Compound & Space group & Case & lab value & Theory & Result \\
\hline
WMoS4 & - & 2D sheet, under an in-plane biaxial strain of +2% & - & DFT (r2SCAN) & computed smallest direct gap 1.597 eV \\
Si2GeSn & Pm & +4.5% biaxial strain in the (010) plane & - & PET-MAD-S 1.6 (machine-learned potential) & volume 25.8 Å³/atom \\
YNi2Si2 & #139 & - & volume 14.97 Å³/atom (diffraction) & PET-OMat-S (machine-learned potential) & volume 14.9 Å³/atom \\
W & #229 & - & density 19.3 g/cm³ (bulk), a = 3.16 Å (bcc, 298 K) & DFT (PBE) & density 18.86 g/cm³; mean distance to the nearest neighbour 2.760 Å; lattice constant a 3.187 Å; mean distance from the W site to its 8 nearest neighbours 2.760 Å \\